orthorhombic TaVN$_{2}$(1 0 0) surface (#44), 7.1 Å slab / PBE / surface energy per unit area 3.23 J/m^2
tetragonal Hf$_{3}$C$_{2}$N (#139) / PET-OMat-S (machine-learned potential) / c$_{44}$ 163.8 GPa / Poisson's ratio ν$_{H}$ in the Hill approximation 0.205 / longitudinal acoustic velocity (polycrystalline average) 6.116 km/s / transverse elastic wave velocity in the polycrystal 3.724 km/s / θ$_{D}$ from elastic constants 531.4 K
Si2N2O, (110) film, about 9 Å thick, with P for the outermost N / LAK / ionization potential (IP) 6.09 eV
tetragonal ordered InSb$_{0.5}$As$_{0.25}$P$_{0.25}$ (#111) / PBE / compression modulus 44 GPa
BaSrZr2O6 (I4mm) / rigid-ion Morse (force field) (remark: doubtful) / shear modulus (VRH average) 102.7 GPa / polycrystalline Young's modulus (Hill) 259.0 GPa / largest normal-mode wavenumber at the simulation cell's Brillouin-zone center 954.3 cm-1 / Poisson's ratio ν$_{H}$ in the Hill approximation 0.261 / longitudinal acoustic velocity (polycrystalline average) 7.446 km/s / transverse elastic wave velocity in the polycrystal 4.233 km/s
rhombohedral ordered Ge$_{0.25}$Si$_{0.75}$ (#160) / rev-vdW-DF2 / computed bandgap energy 0.53 eV
nickel (Ni), (1 1 0) slab, 4.9 Å slab / PBE / density of states N(E) averaged over approximately E$_{F}$ ± 0.2 eV 2.046 states/eV per atom / spin polarization P close to the Fermi level -84.11 % / largest on-site spin moment 0.734 μB
rhombohedral perovskite lanthanum aluminum oxide / PBEsol / lattice parameter a 5.357 Å / length of lattice vector c 13.06 Å / ρ$_{calc}$ 6.566 g cm⁻³ / average distance from each atom to its closest neighbor 2.018 Å / average distance between Al and its 6 nearest neighbours 1.901 Å [observed: a = 3.792 Å (pseudocubic perovskite, single crystal, pseudocubic cell), density = 6.51 g/cm³ (pseudocubic perovskite, single crystal, 298 K)]
rhombohedral ordered GaTe$_{0.5}$Se$_{0.5}$ (#160), nanosheet, 1-layer / LDA / computed direct band gap 1.196 eV [observed: GaTe0.5Se0.5 (alloy, monoclinic, C2/m): band gap = 1.8 eV (nanostructure, photoluminescence)]
TiPtSi (F-43m), (110) surface, 6.3 Å film / PBE / surface energy per unit area 2.08 J/m^2
In2AlN3 (P3m1) / PBE / lattice parameter a 3.417 Å / length of lattice vector c 16.80 Å
monoclinic Cu$_{4}$Al$_{3}$ (#12) / PET-OMAD-S (machine-learned potential) / E$_{form}$ -0.18 eV/atom
α′-Ag3In (Pm-3m), (111) surface, 9.6 Å film / PBE (remark: doubtful) / density of states N(E) averaged over approximately E$_{F}$ ± 0.2 eV 0.400 states/eV per atom
orthorhombic TaMoCo$_{2}$ (#47) / PBEsol / lattice parameter a 2.692 Å / b 3.623 Å / length of lattice vector c 5.356 Å / ρ$_{calc}$ 12.55 g cm⁻³ / average distance from each atom to its closest neighbor 2.603 Å / minimum atomic pair distance r$_{min}$ 2.583 Å
tetragonal ordered HfGe$_{0.5}$Si$_{0.5}$O$_{4}$ (#82), neutral O interstitial, simulation box of 24 atoms / PBEsol / largest host-atom relaxation distance 0.878 Å
Hf2N2O (I4/mmm), neutral N vacancy, 25-atom cell, from the pure elements / r2SCAN (remark: doubtful) / defect formation enthalpy ΔH$_{f}$ 4.89 eV